Pd3Tl2Se2 (R-3m): calculated and measured properties

Lattice constant a
- calculated, DFT (r2SCAN): 5.848 Å
- measured: 5.774 Å (diffraction)

Lattice constant c
- calculated, DFT (r2SCAN): 15.09 Å
- measured: 14.781 Å (diffraction)